Computed values

[r²SCAN] Cs3Ni2F7 in I4/mmm: maximum local spin moment = 1.740 μ_B
[PBE] Ni3Tl2Ga in P63/mmc: maximum local spin moment = 0.000 μ_B
[HSE06] CdCu2O4Sn in P-3m1, #164, at 5 GPa: maximum local spin moment = 0.212 μ_B
[HSEsol] CrTi4NbN6 in P-3m1: maximum local spin moment = 2.613 μ_B
[r²SCAN] CdCs4F12Mn3 in R-3m, #166: maximum local spin moment = 4.600 μ_B
[LAK] cubic MoNiO6Sr2: maximum local spin moment = 1.699 μ_B [measured: MoNiO6Sr2 (I4/m): ordered moment 1.92 μB (for Ni, 2 K, neutron powder diffraction)]
[PBE] AsEuFe2P in I4mm, #107, uniaxial strain ∥ [100]: -2.4%: maximum local spin moment = 6.497 μ_B, energy relative to the unstrained structure = 4.844 meV atom⁻¹, uniaxial stress σ (positive in tension) = -3.945 GPa
[vdW-DF] Bi2MnTe4, nanosheet: maximum local spin moment = 4.427 μ_B
[PBE+U] CaCr2O6Sn in C2, #5: maximum local spin moment = 2.980 μ_B
[r²SCAN] HfMn6Sn6 in P6/mmm, #191: maximum local spin moment = 2.637 μ_B [measured: ordered moment 2.18 μB (for Mn, at 2 K, by neutron diffraction)]
[PBEsol] Ba3IrMn2O9 in R3m, -1.5% biaxial strain in the (0001) plane: maximum local spin moment = 2.208 μ_B, energy relative to the unstrained structure = 5.044 meV atom⁻¹, mean biaxial stress (tension positive) = -4.108 GPa
[PBE0] Li4VCO6 in C2: maximum local spin moment = 0.719 μ_B
[PBE] B3C3CrMn22 in R3m, #160: maximum local spin moment = 2.300 μ_B
[PBE+U] CsNiSn3O8 in Cm: maximum local spin moment = 1.500 μ_B
[r²SCAN] AgErNi4 in F-43m, #216: maximum local spin moment = 2.860 μ_B
[PBE+D3(BJ)] TiMo2ReS8 in P3m1: maximum local spin moment = 0.446 μ_B
[HSE06] MnS2Zn in Cm, #8, biaxial ε∥ = +1%, (010) plane: maximum local spin moment = 4.361 μ_B
[PBEsol] NbO8Ti3 in R-3m, #166, at 2.5 GPa: maximum local spin moment = 0.275 μ_B
[HSE06] FeO4S in Cmcm, #63: maximum local spin moment = 3.444 μ_B [measured: ordered moment 4.1 μB (CrVO4 type, for Fe)]
[PBE+U] Li5MnO4 in Aea2: maximum local spin moment = 3.750 μ_B
[PBE] MnNaO2 in P-1, #2, -3% biaxial (001) strain at constant perpendicular cell length: maximum local spin moment = 3.728 μ_B [measured: unstrained MnNaO2 (P-1): ordered moment 2.92 μB (for Mn, neutron powder diffraction)]
[PBEsol] Cr3LiO8 in Pnnm, #58, +2% axial strain along [001] at fixed cross-section (remark: not the ground state): maximum local spin moment = 2.093 μ_B, energy relative to the unstrained structure = 2.733 meV atom⁻¹, uniaxial stress σ (positive in tension) = 3.817 GPa
[PBEsol] MnNiF4 in Cmmm, +1.5% biaxial strain in the (100) plane: maximum local spin moment = 4.426 μ_B, energy relative to the unstrained structure = 3.521 meV atom⁻¹, mean biaxial stress (tension positive) = 3.675 GPa
[LDA] molysite (Cl3Fe): maximum local spin moment = 3.632 μ_B [measured: ordered moment 4.3 μB (for Fe, 4.2 K, neutron diffraction)]